Calculated properties

With PBEsol, we obtain for N2 V1 W1 (space group Imm2, orthorhombic) (-3% [100] uniaxial strain) a volume of 9.2 Å³/atom.
With LDA, we obtain for Cl6 Hf1 Zr1 (space group P312, trigonal) (at 4.5 GPa) a volume of 19.7 Å³/atom.
With PET-OMat-S (machine-learned potential), we obtain for Al1 B1 Ti3 (space group Pm-3m, cubic) a volume of 15.6 Å³/atom.
With WC, we obtain for Al3AsSb2 (space group I-4m2) a volume of 27.0 Å³/atom.
With PBEsol, we obtain for Ag1 Au1 Sn3 (space group C2, monoclinic) (+3% [100] uniaxial strain) a volume of 23.1 Å³/atom.
Calculations on Si1 Sn1 (space group Imm2, orthorhombic) with GFN1-xTB (tight binding) yield a volume of 28.6 Å³/atom.
With PET-OMAD-S (machine-learned potential), we obtain for Ag1 B1 S2 (space group R3m, rhombohedral) a volume of 15.8 Å³/atom.
Calculations on V6SiGe (space group P-6m2) with PET-OMAD-S (machine-learned potential) yield a volume of 12.9 Å³/atom.
Calculations on Ni8As6BiSb (space group Fmm2) (+1.5% uniaxial strain along [001]) with SevenNet-l3i5 (machine-learned potential) yield a volume of 15.6 Å³/atom.
With PBEsol, we obtain for Br3 Cl3 Cs2 Cu2 (space group Cm, monoclinic) (-0.8% [010] uniaxial strain) a volume of 27.9 Å³/atom.
Experimentally, unstrained WB2 (P63/mmc) has a volume of 8.91 Å³/atom (diffraction). Calculations on hP12-WB2 (space group P6_3/mmc, hexagonal) ((10-10) plane strained biaxially by -2.4%) with PET-OMat-S (machine-learned potential) yield a volume of 8.9 Å³/atom.
With GFN1-xTB (tight binding), we obtain for C1 Si2 (space group P3m1, trigonal) a volume of 14.3 Å³/atom.
Calculations on Nb1 P1 (space group I4_1md, tetragonal) with PBEsol yield a volume of 15.5 Å³/atom.
Calculations on As1 S1 Zn1 (space group Pnma, orthorhombic) with PET-OMat-S (machine-learned potential) yield a volume of 22.7 Å³/atom.
With PBEsol, we obtain for In1 Li1 Pt1 Sn1 (space group F-43m, cubic) a volume of 17.8 Å³/atom.
With PBE+D3(BJ), we obtain for Sn4S3Se2Te3 (space group Pm) (-3.6% uniaxial strain along [010]) a volume of 26.3 Å³/atom.
Calculations on Hf1 O6 Pb2 Ti1 (space group R3m, rhombohedral) with PBE yield a volume of 13.7 Å³/atom.
Calculations on Ge1 Sb4 Sn1 Te8 (space group Cm, monoclinic) (-2% [001] uniaxial strain) with PET-MAD-S 1.6 (machine-learned potential) yield a volume of 33.6 Å³/atom.
With PBEsol, we obtain for CdZnO2 (space group P3m1) a volume of 14.0 Å³/atom.
In the lab, Si3N4 (P63/m) shows a volume of 10.42 Å³/atom (diffraction). With vdW-DF, we obtain for beta-Si3N4 (input structure in space group P63/m) a volume of 10.9 Å³/atom.
Experiment gives ScPd3 (Pm-3m) a volume of 15.79 Å³/atom (diffraction). With r2SCAN, we obtain for L12 ScPd3 (space group Pm-3m) a volume of 15.8 Å³/atom.
With PBE, we obtain for HoCo12B6 (space group R-3m) a volume of 9.9 Å³/atom.
Calculations on Cr16 Ge1 Si6 Tb6 (space group Fm-3m, cubic) with PBE yield a volume of 16.0 Å³/atom.
Calculations on Ge1 Si1 Ti2 (space group Pmmm, orthorhombic) ((001) plane strained biaxially by +1%) with PET-OMat-S (machine-learned potential) yield a volume of 15.6 Å³/atom.
Calculations on Ca2 Cl1 N1 (space group P-3m1, trigonal) with SevenNet-0 (machine-learned potential) yield a volume of 19.8 Å³/atom.
Calculations on Br1 Cl1 Cu2 (space group P3m1, trigonal) with GFN1-xTB (tight binding) yield a volume of 22.6 Å³/atom.
Calculations on Ca1 O6 Sn2 Sr1 (space group P4/mmm, tetragonal) (at 3 GPa) with PBEsol yield a volume of 12.9 Å³/atom.
In the lab, KCrS2 (R-3m) shows a volume of 19.99 Å³/atom (diffraction). With PBE, we obtain for KCrS2 (space group R-3m) (spins alternating (10-10) planes) a volume of 20.5 Å³/atom.
Experimentally, unstrained Ge1 Hf1 O4 (I41/a) has a volume of 10.34 Å³/atom (diffraction). Calculations on Ge1 Hf1 O4 (space group Cmmm, orthorhombic) ((010) plane strained biaxially by -1.6%) with PBEsol yield a volume of 10.6 Å³/atom.
With PBEsol, we obtain for O8 Si1 Sn1 Ti2 (space group Pmmm, orthorhombic) (at 16 GPa) a volume of 9.7 Å³/atom.
Calculations on V4C3N (space group Pm-3m) with LDA yield a volume of 8.5 Å³/atom.
In experiments on O3 Pb1 Sn1 (Fd-3m), the volume is 15.39 Å³/atom (diffraction). With rev-vdW-DF2, we obtain for O3 Pb1 Sn1 (space group P4mm, tetragonal) a volume of 14.0 Å³/atom.